Crystal  Space group  System  Method  Remark  Result  experiment
rock-salt RbCl  -  -  r²SCAN+rVV10  -  mass per unit volume 2.86 g/cm³; decomposition energy ΔEd (compound minus competing phases) -352 meV per atom; crystal binding energy relative to isolated atoms 3.35 eV/atom  density 2.76 g/cm³ (NaCl type), cohesive energy 3.31 eV per atom (heats of formation)
CrUO5(SO4)  P2_1/c, no. 14  -  r²SCAN+rVV10  -  net magnetization 0.00 Bohr magnetons per atom  -
AlGaAsSb on +1%-strained Ga3InAs4 (cation first)  -  -  Ours   (PBE)  positive if it keeps its carrier in the second material  valence-band offset ΔEv -0.147 eV; CBM offset 0.445 eV  -
HgBeO2  Cccm, no. 66  -  r²SCAN+rVV10  -  V/N 16.3 Å3/atom  -
TlAlSi2As4  Ima2, no. 46  -  HSE06+D3  -  V/N 26.0 Å3/atom  -
pyrite-type PtSb2  -  -  r²SCAN+rVV10  -  net magnetization 0.00 Bohr magnetons per atom  -
NaCaAs  Pnma, no. 62  -  an optimally tuned hybrid (PBE-based, with a spin-orbit correction)  -  computed difference between the minimum direct gap and the fundamental gap with the optimally tuned hybrid functional 0.00 eV  -
LiCaPO4  I-4  -  r²SCAN+rVV10  -  computed bandgap 6.46 eV  -
PaON  P4/nmm  -  DFT-HSE06  -  computed bandgap 2.91 eV  -
HfCl2  R-3m, no. 166  (0001) facet  HSE06, with the vacuum from r²SCAN+rVV10  -  ionization energy (HSE06) 3.96 eV; hybrid-functional (HSE06) electron affinity at the most stable facet 2.59 eV  -
h-BN-type MgO  -  -  DFT-r2SCAN  -  mass per unit volume 3.04 g/cm³; decomposition energy ΔEd (compound minus competing phases) 62 meV per atom; crystal binding energy relative to isolated atoms 5.19 eV/atom  MgO (Fm-3m): density 3.5 g/cm³ (theoretical density); MgO (rocksalt, Fm-3m): cohesive energy 5.13 eV per atom
Tm2Si2O7  C2/m, no. 12  -  DFT-r2SCAN  -  V/N 12.6 Å3/atom  volume 12.69 Å³/atom (293 K, diffraction)